{"formula": "Sr5N2S2", "sg": "C2/m", "xc": "DFT-HSE06", "calculated bandgap [eV]": 1.7}
{"formula": "Ti2FeCoAl8", "sg": "I4/mmm, tetragonal", "case": "on the lattice of Mn2FeCoAl8", "xc": "WC", "calculated bandgap [eV]": 0.0}
{"formula": "MgScPtCu", "sg": "F-43m, cubic", "xc": "DFT-r2SCAN", "calculated bandgap [eV]": 0.0}
{"formula": "Al2B3P4Sb", "sg": "R3m, rhombohedral", "case": "on the lattice of Al2B3P4As", "xc": "DFT-HSE06", "calculated bandgap [eV]": 0.8}
{"formula": "Na2BiSbSe4", "sg": "P2/m, monoclinic", "xc": "DFT-r2SCAN", "calculated bandgap [eV]": 1.1}
{"formula": "wurtzite AlAs", "xc": "sX-LDA", "calculated bandgap [eV]": 2.1, "measured": "AlAs (F-43m): band gap 2.2 eV (0 K)"}
{"formula": "GaAlNP", "sg": "R3m, rhombohedral", "case": "at 4 GPa", "xc": "DFT-HSE06", "calculated bandgap [eV]": 0.0}
{"formula": "ordered Cd0.6Mg0.4Te", "sg": "R3m, rhombohedral", "xc": "r²SCAN+rVV10", "calculated bandgap [eV]": 1.6, "measured": "Cd0.6Mg0.4Te (alloy, F-43m): band gap 2.35 eV (film, 5 K)"}
{"formula": "Al3BP4", "sg": "R3m, rhombohedral", "case": "on the lattice of Al3BAs4", "xc": "DFT (LDA)", "calculated bandgap [eV]": 0.9}
{"formula": "rhombohedral Al4C3", "case": "-2% biaxial strain in the (10-10) plane", "xc": "DFT-HSE06", "calculated bandgap [eV]": 1.9, "measured": "unstrained Al4C3 (R-3m): band gap 2.3 eV (single crystal, optical absorption)"}
{"formula": "YLaO3", "sg": "R32", "xc": "DFT-r2SCAN", "calculated bandgap [eV]": 4.4}
{"formula": "Sc2HfTe4", "sg": "Cmmm, orthorhombic", "xc": "DFT-HSE06", "calculated bandgap [eV]": 0.0}
{"formula": "Zr2CoSi2", "sg": "C2/m", "case": "+0.8% uniaxial strain along [010]", "xc": "DFT (LDA)", "calculated bandgap [eV]": 0.0}
{"formula": "ZrSnO4", "sg": "Cmmm, orthorhombic", "xc": "DFT-HSE06", "calculated bandgap [eV]": 4.0}
{"formula": "Sr3WO6", "sg": "C2/m, monoclinic", "xc": "DFT-HSE06", "calculated bandgap [eV]": 4.4}
{"formula": "Ga4AlBN6", "sg": "R3, rhombohedral", "xc": "DD-PBE0+SOC", "calculated bandgap [eV]": 4.4}
{"formula": "NaGaIn2Cl6", "sg": "R-3, rhombohedral", "xc": "evGW@r²SCAN", "calculated bandgap [eV]": 5.3}
{"formula": "Mg3La2", "sg": "C2/m, monoclinic", "xc": "HISS", "calculated bandgap [eV]": 0.0}
{"formula": "MnZnS2", "sg": "P-4m2, tetragonal", "case": "on the lattice of MnZnSe2", "xc": "LDA+U", "calculated bandgap [eV]": 1.7}
{"formula": "TiRuAl2", "sg": "F-43m", "xc": "WC", "calculated bandgap [eV]": 0.5}
{"formula": "TiSiO4", "sg": "I-4m2, tetragonal", "xc": "r²SCANh+SOC", "calculated bandgap [eV]": 3.3}
{"formula": "KF", "sg": "Fm-3m, cubic", "case": "-1.6% biaxial strain in the (111) plane", "xc": "DFT-PBEsol", "calculated bandgap [eV]": 6.2, "measured": "unstrained KF (rock-salt, Fm-3m): band gap 11.0 eV (approximate)"}
{"formula": "InGa3P3Sb", "sg": "P3m1, trigonal", "xc": "DFT-HSE06", "calculated bandgap [eV]": 0.3}
{"formula": "CuAuMg6Zn4", "sg": "Imm2, orthorhombic", "xc": "DFT (LDA)", "calculated bandgap [eV]": 0.0}